Simulation summary

Task: estimate the vdW-DF2 result for SnPtTe4 (C2/m).
Answer: volume per atom 34.4 Å^3/atom

Q: What does SCAN+rVV10 give for C14H12N2S4 (P-1) (at p = 8 GPa) (remark: doubtful: the cell isn't fully relaxed)?
A: The volume per atom is 8.5 Å^3/atom.

Task: estimate the PET-MAD-S 1.6 (machine-learned potential) result for Ge3Si3N8 (R3) (-1.5% [0001] uniaxial strain).
Answer: volume per atom 10.3 Å^3/atom

Q: What does r²SCAN+rVV10 give for HfW4Se10 (P-3m1)?
A: The volume per atom is 21.5 Å^3/atom.

Task: estimate the DFT (PBEsol) result for CrMoP2 (P-6m2) (ordered P-6m2 structure with 12% unlike-atom pairs).
Answer: volume per atom 13.0 Å^3/atom

Q: What does PET-OMat-S (machine-learned potential) give for Hf3Pb (Pm-3m)?
A: The volume per atom is 22.4 Å^3/atom.

Q: What does r2SCAN meta-GGA give for CoPt3Al12 (P4/mmm)?
A: The volume per atom is 14.4 Å^3/atom.

Q: What does r2SCAN meta-GGA give for MoNi3 (R-3m)?
A: The volume per atom is 12.0 Å^3/atom.
Experiment gives MoNi3 (Pmmn) a volume of 11.90 Å³/atom (diffraction).

Task: estimate the DFT-LDA result for UNTe (P4/nmm) (remark: doubtful: it relaxed to a cell whose proportions differ from the given one's by over 8%).
Answer: volume per atom 18.2 Å^3/atom
Experimentally, it has a volume of 19.16 Å³/atom (diffraction).

Task: estimate the r2SCAN meta-GGA result for Pd5AuBi4 (Immm).
Answer: volume per atom 21.3 Å^3/atom

Task: estimate the EAM (force field) result for Pd2Pt2Al (I4/mmm) (+1% [100] uniaxial strain).
Answer: volume per atom 15.2 Å^3/atom

Q: What does r2SCAN meta-GGA give for Be2Zn3S5 (R3m)?
A: The volume per atom is 17.5 Å^3/atom.

Q: What does vdW-DF-cx give for chalcopyrite CuBSe2 (I-42d)?
A: The volume per atom is 16.7 Å^3/atom.

Task: estimate the DFT-LDA result for Cu2Ge (Pnma).
Answer: volume per atom 12.6 Å^3/atom

Task: estimate the PET-OMat-S (machine-learned potential) result for NiAuCu2In8 (I4/mmm).
Answer: volume per atom 22.0 Å^3/atom

Task: estimate the optB88-vdW result for Cd3Zn2Se4Te (R3m).
Answer: volume per atom 28.7 Å^3/atom

Task: estimate the rev-vdW-DF2 result for pyrite-type PtSb2 (Pa-3).
Answer: volume per atom 23.9 Å^3/atom
When it is measured, the volume is 22.28 Å³/atom (diffraction).

Task: estimate the r2SCAN meta-GGA result for BaRu2Ga5 (Immm) ((001)-plane biaxial strain: +1%).
Answer: volume per atom 21.3 Å^3/atom

Task: estimate the PET-MAD-S 1.6+D3(BJ) (machine-learned potential) result for C26H12Se8 (P-1).
Answer: volume per atom 13.9 Å^3/atom

Task: estimate the r2SCAN meta-GGA result for Rb2TeBr2Cl2I2 (C2/m).
Answer: volume per atom 37.5 Å^3/atom

Q: What does r2SCAN meta-GGA give for La2MnO4 (I4/mmm)?
A: The volume per atom is 14.0 Å^3/atom.

Task: estimate the DFT (PBEsol) result for IrB2 (iridium diboride) (Pmmn) (at p = 20 GPa).
Answer: volume per atom 8.9 Å^3/atom

Task: estimate the r²SCAN+D3(BJ) result for delta-gallium monoselenide.
Answer: volume per atom 24.5 Å^3/atom
Measurements on it find a volume of 24.41 Å³/atom (diffraction).

Q: What does r2SCAN meta-GGA give for Y3Mn4Ge4 (Immm)?
A: The volume per atom is 19.2 Å^3/atom.

Q: What does DFT (PBEsol) give for TaRu2Al6 (Fmmm)?
A: The volume per atom is 14.7 Å^3/atom.

Q: What does r2SCAN meta-GGA give for Ni7Sn (P-6m2) (remark: doubtful)?
A: The volume per atom is 11.6 Å^3/atom.

Task: estimate the DFT-LDA result for GaBiSe2Te (P3m1).
Answer: volume per atom 25.3 Å^3/atom

Q: What does r2SCAN meta-GGA give for Sc4AsS4 (C2/m)?
A: The volume per atom is 20.4 Å^3/atom.

Q: What does PET-OMat-S+D3(BJ) (machine-learned potential) give for CsZnCdBO3Cl2 (R3)?
A: The volume per atom is 25.0 Å^3/atom.

Q: What does EAM (force field) give for Ag5Al7 (Amm2) (remark: doubtful: it relaxed to a cell whose proportions differ from the given one's by over 8%)?
A: The volume per atom is 16.7 Å^3/atom.

Task: estimate the GFN1-xTB (tight binding) result for 2H-niobium(IV) sulfide (P6_3/mmc) (remark: doubtful: it relaxed to a cell whose proportions differ from the given one's by over 8%).
Answer: volume per atom 16.2 Å^3/atom

Q: What does r2SCAN meta-GGA give for Ag2Cu3 (R-3m)?
A: The volume per atom is 14.0 Å^3/atom.